## LaPd₂Al₃ in C2/m, #12
r2SCAN meta-GGA results
average volume per atom: 19.1 Å³/atom
experiment: LaPd2Al3 (P6/mmm): volume = 18.51 Å³/atom (diffraction)

## griceite (LiF)
r2SCAN meta-GGA results
average volume per atom: 7.9 Å³/atom
experiment: volume = 8.17 Å³/atom (diffraction)

## Nb₂Fe₃Si in P6₃/mmc, #194
r2SCAN meta-GGA results
largest local moment: 2.28 Bohr magnetons
μ0M: 0.00 T
magnitude of the spin polarization at the Fermi level: 0.0 %
lowest energy among non-FM spin configurations, referenced to FM: -23 meV per magnetic atom

## K₄CuO₄ in I-4, #82
r2SCAN meta-GGA results
largest local moment: 1.03 Bohr magnetons
μ0M: 0.00 T
lowest energy among non-FM spin configurations, referenced to FM: -15 meV per magnetic atom

## ZnTiN₂ in I4₁/amd, #141
r2SCAN meta-GGA results
total magnetic moment per atom: 0.00 μ_B/atom

## CsH₄IF₄ in I-4m2, #119
GGA-PBE results
formation energy from the elements: -1.57 eV per atom

## L12 MnPd₃
GGA-PBE results
largest local moment: 3.97 Bohr magnetons
μ0M: 0.90 T
magnitude of the spin polarization at the Fermi level: 21 %
lowest energy among non-FM spin configurations, referenced to FM: 24 meV per magnetic atom
experiment: MnPd3 (long-period Cu3Au-type superlattice, I4/mmm): ordered moment = 4.1 μB (powder, for Mn, neutron diffraction)

## MgAu₂Ga in Fm-3m, #225
GGA-PBE results
total magnetic moment per atom: 0.00 μ_B/atom

## CaHfPt₂Sb₂ in P-4m2, #115, gap: HSE06, wavelength: 589, thickness: 500
an independent-particle absorption spectrum (r2SCAN, shifted to HSE06's gap) results
calculated absorption onset relative to the band gap: 0.18 eV
variation of the optical absorption onset with polarisation: 0.16 eV
abs. coeff. (589 nm): 22.85 per μm
theoretical maximum solar cell efficiency for a film 500 nm thick: 25.4 %
n at 589 nm: 4.81
optical anisotropy Δn (589 nm): 0.095

## HoLuS₃ in R32, #155
HSE06 hybrid DFT results
remark: 4f levels left out
calculated band gap Eg: 3.32 eV

## B2 VRu in Pm-3m
GGA-PBE results
modulus of elasticity in shear: 81 GPa
Young's modulus E: 219 GPa

## Cs₂NiFeO₄ in I-4, #82
r2SCAN+U results
formation energy from the elements: -1.47 eV per atom

## ErI₃ in R-3, #148
rev-vdW-DF2 results
remark: 4f moments left out
total magnetic moment per atom: 0.00 μ_B/atom

## Cs₂TeSe₄ in Cmcm, #63
r2SCAN+rVV10 results
density: 4.82 g/cm3
decomposition energy ΔEd (compound minus competing phases): -14 meV per atom
cohesive energy (E_coh): 2.90 eV per atom

## CsBi₂Br₇ in P-1, #2
HSEsol results
calculated smallest direct gap: 3.76 eV
calculated electronic band gap Eg with SOC included: 2.91 eV
density: 5.04 g/cm3
decomposition energy ΔEd (compound minus competing phases): 1 meV per atom

## Cu₈(AsPO₇)(P₂O₇)₃ in P1, #1
r2SCAN meta-GGA results
remark: the magnetic order is undecided
total magnetic moment per atom: 0.00 μ_B/atom

## Lu₆Co₂₃ in Fm-3m, #225
r2SCAN meta-GGA results
density: 10.16 g/cm3
decomposition energy ΔEd (compound minus competing phases): -20 meV per atom
cohesive energy (E_coh): 4.80 eV per atom
DOS(EF): 0.71 per eV per atom

## KFe₂S₂ in I4/mmm, #139, double counting: fixed, kelvin: 600
PBEsol+DMFT at 600 K with a fixed double counting results
DMFT magnetic-ion character of the band-edge states (lesser of the two edge values, 0 if there is no gap or a broad band defines it): 0.0 %

## NaFe₂O₄ in P-1, #2
r2SCAN+U+rVV10 results
largest local moment: 3.98 Bohr magnetons
μ0M: 0.00 T
lowest energy among non-FM spin configurations, referenced to FM: -67 meV per magnetic atom

## BiMgF₆ in R-3, #148
r2SCAN meta-GGA results
formation energy from the elements: -2.77 eV per atom

## Na3(BF4)F2 in C2/m
r2SCAN meta-GGA results
density: 2.53 g/cm3
decomposition energy ΔEd (compound minus competing phases): 111 meV per atom
cohesive energy (E_coh): 4.45 eV per atom

## hexagonal Sb₂Te
r2SCAN+D4 results
density: 6.42 g/cm3
decomposition energy ΔEd (compound minus competing phases): 7 meV per atom
DOS(EF): 0.06 per eV per atom

## SiHS in R-3, #148
r2SCAN meta-GGA results
total magnetic moment per atom: 0.00 μ_B/atom

## MnGa2S4 in I-4
GGA-PBE results
calculated smallest direct gap: 1.65 eV
experiment: band gap = 3.75 eV (single crystal, along c, spectroscopic ellipsometry)

## vacancy-ordered double perovskite Rb₂HfCl₆ in Fm-3m, #225
r2SCAN meta-GGA results
average volume per atom: 29.4 Å³/atom

## NbMn₂Co₄Si in P4/mmm, #123
r2SCAN meta-GGA results
DOS(EF): 0.26 per eV per atom

## CrBrCl in Pmn2₁, #31
r2SCAN+rVV10 results
formation energy from the elements: -1.20 eV per atom

## NbFe2Al7 in Amm2
GGA-PBEsol results
total magnetic moment per atom: 0.00 μ_B/atom

## Rb2NiF4 in I4/mmm
r2SCAN+U results
total magnetic moment per atom: 0.00 μ_B/atom

## K₂OsI₆ in P4/mnc, #128
r2SCAN+rVV10 results
density: 5.10 g/cm3
decomposition energy ΔEd (compound minus competing phases): 69 meV per atom
cohesive energy (E_coh): 2.83 eV per atom
DOS(EF): 0.00 per eV per atom

## Cs₂SnTe₃ in Cmcm, #63
GGA-PBE results
formation energy from the elements: -0.69 eV per atom

## Tl₂TeCl₆ in Fm-3m, #225
r2SCAN meta-GGA results
average volume per atom: 29.1 Å³/atom
experiment: volume = 28.68 Å³/atom (diffraction)